Calculated properties

* USi3 (Pm-3m), +1% biaxial strain in the (001) plane: DFT (PBEsol) cell volume per atom 16.0 Å^3/atom; vs experimental value: unstrained USi3 (Pm-3m): volume 16.36 Å³/atom (diffraction)
* cubic V (#229), (111)-plane biaxial strain: -1%: DFT (LDA) cell volume per atom 12.5 Å^3/atom; vs experimental value: unstrained V (Im-3m): volume 13.86 Å³/atom (diffraction)
* monoclinic Re1 S3 Se3 W2 (#8): r2SCAN+D3(BJ) cell volume per atom 19.2 Å^3/atom
* tetragonal Hf4 N4 Zr1 (#87), (001)-plane biaxial strain: -1%: PET-MAD-S 1.6 (machine-learned potential) cell volume per atom 12.8 Å^3/atom
* monoclinic Co2 Pt2 Rh3 (#12): DFT (PBEsol) cell volume per atom 13.2 Å^3/atom
* monoclinic Os3 Pd4 (#12): HSE12s cell volume per atom 14.2 Å^3/atom
* hexagonal Al1 Cu2 Ti1 (#194), (0001)-plane biaxial strain: +1.5%: r2SCAN-L cell volume per atom 14.3 Å^3/atom; vs experimental value: unstrained Al1 Cu2 Ti1 (Fm-3m): volume 13.66 Å³/atom (diffraction)
* Ba2CuPd3Zn4 (C222): DFT (r2SCAN) cell volume per atom 20.9 Å^3/atom
* cubic Cu1 S1 (#216): DFT (r2SCAN) cell volume per atom 17.2 Å^3/atom; vs experimental value: Cu1 S1 (P63/mmc): volume 16.97 Å³/atom (diffraction)
* Cu2SiSe3 (Cc): DFT (PBEsol) (remark: doubtful: it relaxed to a cell whose proportions differ from the given one's by over 8%) cell volume per atom 20.4 Å^3/atom
* trigonal Mo1 Nb2 Re1 Se8 (#156), (0001)-plane biaxial strain: -1%: r2SCAN+rVV10 cell volume per atom 21.1 Å^3/atom
* Ni6BBi2 (Fm-3m), +1% uniaxial strain along [110]: DFT (PBEsol) cell volume per atom 12.9 Å^3/atom